crystal  symmetry  case  theory  V/N [Å³/atom]  measured
Br3Ca2Cl  Pm, monoclinic  -1.2% uniaxial strain parallel to [001]  MACE-MPA-0 (machine-learned potential)  33.2  -
GeO6Te2  P21/c, monoclinic  +2% uniaxial strain parallel to [001]  CHGNet 0.3.0 (machine-learned potential)  15.8  unstrained GeO6Te2 (P21/c): volume = 14.81 Å³/atom (293 K, diffraction)
SrHfO3  Imma  +0.5% uniaxial strain along [100]  PET-MAD-S 1.6 (machine-learned potential)  13.7  -
CoKO2  I-4, tetragonal  -  PET-OMat-S (machine-learned potential)  15.6  CoKO2 (P4/nmm): volume = 14.36 Å³/atom (diffraction)